HSE gives AlVO4 (P-421m, tetragonal) a calculated smallest direct gap of 2.178 eV.
HSE predicts that Li8GeO6 (P63cm, hexagonal) (+4.5% [1-100] uniaxial strain) has a calculated smallest direct gap of 5.596 eV.
In the lab, BN (hexagonal (layered), P63/mmc) shows a smallest direct gap of 6.42 eV (film, 300 K, photocurrent excitation spectroscopy). HSE06@PBE gives w-BN (-0.8% biaxial strain parallel to (11-20)) a calculated smallest direct gap of 10.02 eV.
As measured, unstrained HgGa2Se4 (thiogallate, I-4) has a smallest direct gap of 1.95 eV (300 K, optical). GLLB-SC gives defect chalcopyrite HgGa2Se4 (I-4) (-2% biaxial strain in the (110) plane) a calculated smallest direct gap of 1.739 eV.
GGA-PBEsol predicts that ordered Sn0.5Si0.5O2 (P21/c, monoclinic) has a calculated smallest direct gap of 2.107 eV.
GGA-PBEsol predicts that ScInGa2O6 (P3m1, trigonal) has a calculated smallest direct gap of 1.956 eV.
Measurements on Nb2O5 (orthorhombic T-phase, Pbam) find a band gap of 3.42 eV (powder, UV-vis spectroscopy). DFT-LDA gives Nb2O5 (P21/m, monoclinic) a calculated smallest direct gap of 2.799 eV.
GLLB-SC gives an atomically thin sheet of InSe (-1% equibiaxial in-plane strain) a calculated smallest direct gap of 2.767 eV.